Simulation summary

Ga5AlN2P4 (P3m1, trigonal), -0.8% equibiaxial strain in (11-20) by r²SCAN => a 3.633 Å, lattice constant c 17.77 Å, density 4.283 g/cc, mean nearest-neighbor separation 2.153 Å, d_min(P–first shell) 2.278 Å, d_max from P to its first coordination shell 2.344 Å
AcHgO6I (P312, trigonal) by r²SCAN => a 5.644 Å, lattice constant c 5.122 Å, density 7.644 g/cc, mean nearest-neighbor separation 2.011 Å
InGa3As3N (Pm, monoclinic), under uniaxial strain of +3.6% in the [001] direction by r²SCAN => a 6.300 Å, cell parameter along the b axis 3.853 Å, lattice constant c 6.949 Å, density 5.540 g/cc, mean nearest-neighbor separation 2.242 Å, d_min(N–first shell) 1.973 Å
Kr (Pm-3n, cubic), 1.5 GPa by HSE06+D3 => a 6.907 Å, density 3.378 g/cc, mean nearest-neighbor separation 3.556 Å, d_min(Kr–first shell) 3.454 Å, d_max from Kr to its first coordination shell 4.230 Å, ΔV/V0 -29.39 % [observed: Kr (solid, Fm-3m) at ambient pressure: density = 3.07 g/cm³ (solidified gas)]
CuPt-ordered InAlP2 (R3m), at 6 GPa by r²SCAN => a 3.929 Å, lattice constant c 19.31 Å, density 3.933 g/cc, mean nearest-neighbor separation 2.360 Å, d_min(Al–first shell) 2.307 Å, d_max from Al to its first coordination shell 2.369 Å
HfPdGa (P-6m2, hexagonal) by r²SCAN => a 4.410 Å, lattice constant c 3.005 Å, density 11.64 g/cc, mean nearest-neighbor separation 2.683 Å
SrIn2O4 (Pnma, orthorhombic), +0.8% equibiaxial strain in (001) by r²SCAN => a 9.930 Å, cell parameter along the b axis 3.302 Å, lattice constant c 11.46 Å, density 6.741 g/cc, mean nearest-neighbor separation 2.226 Å, d_min(Sr–first shell) 2.549 Å [observed: SrIn2O4 (Pnma): a = 9.809, b = 3.265, c = 11.449 Å (diffraction, on the paper's own axes)]
MgAg2SiSe4 (I-42m) by HSE06 => a 5.781 Å, lattice constant c 12.15 Å, density 4.777 g/cc, mean nearest-neighbor separation 2.421 Å, d_min(Se–first shell) 2.288 Å, d_max from Se to its first coordination shell 2.656 Å
ordered SnS1.5Se0.5 (Ima2, orthorhombic), -2% equibiaxial strain in (001) by r²SCAN => a 7.381 Å, cell parameter along the b axis 10.34 Å, lattice constant c 7.499 Å, density 4.790 g/cc, mean nearest-neighbor separation 2.581 Å, d_min(S–first shell) 2.562 Å
GaAl2N3 (Immm, orthorhombic), 6 GPa by r²SCAN => a 2.879 Å, cell parameter along the b axis 4.072 Å, lattice constant c 8.643 Å, density 5.430 g/cc, mean nearest-neighbor separation 2.011 Å, d_min(Al–first shell) 1.998 Å
Cd5ZnSeS3Te2 (Cm, monoclinic) by HSE06 => a 15.87 Å, cell parameter along the b axis 4.304 Å, lattice constant c 10.24 Å, density 5.205 g/cc, mean nearest-neighbor separation 2.548 Å, β angle of the conventional unit cell 105.1 °
YScN2 (Pmmn, orthorhombic), +0.75% equibiaxial strain in (001) by r²SCAN => a 3.343 Å, cell parameter along the b axis 4.771 Å, lattice constant c 6.640 Å, density 5.077 g/cc, mean nearest-neighbor separation 2.314 Å, d_min(Sc–first shell) 2.274 Å
ordered Mg0.5Cd0.5S (R3m, rhombohedral), 1.5 GPa by r²SCAN => a 4.048 Å, lattice constant c 19.81 Å, density 3.559 g/cc, mean nearest-neighbor separation 2.451 Å, d_min(S–first shell) 2.422 Å, d_max from S to its first coordination shell 2.527 Å
antifluorite Li2Te (Fm-3m) by r²SCAN => a 6.512 Å, density 3.403 g/cc, mean nearest-neighbor separation 2.820 Å, d_min(Li–first shell) 2.820 Å, d_max from Li to its first coordination shell 2.820 Å [observed: a = 6.5 Å (fluorite, X-ray diffraction), density = 3.39 g/cm³ (fluorite, X-ray)]
ordered CdS0.5Se0.5 (R3m, rhombohedral), -1.5% equibiaxial strain in (0001) by r²SCAN => a 4.184 Å, lattice constant c 21.13 Å, density 5.224 g/cc, mean nearest-neighbor separation 2.563 Å, d_min(S–first shell) 2.538 Å, d_max from S to its first coordination shell 2.557 Å
calcite-type GaBO3, under uniaxial strain of +1.6% in the [0001] direction by PBEsol => a 4.577 Å, lattice constant c 14.40 Å, density 4.903 g/cc, mean nearest-neighbor separation 1.506 Å, d_min(O–first shell) 1.383 Å, d_max from O to its first coordination shell 1.383 Å [observed: unstrained GaBO3 (R-3c): a = 4.571, c = 14.192 Å (single crystal, 293 K, single-crystal X-ray diffraction)]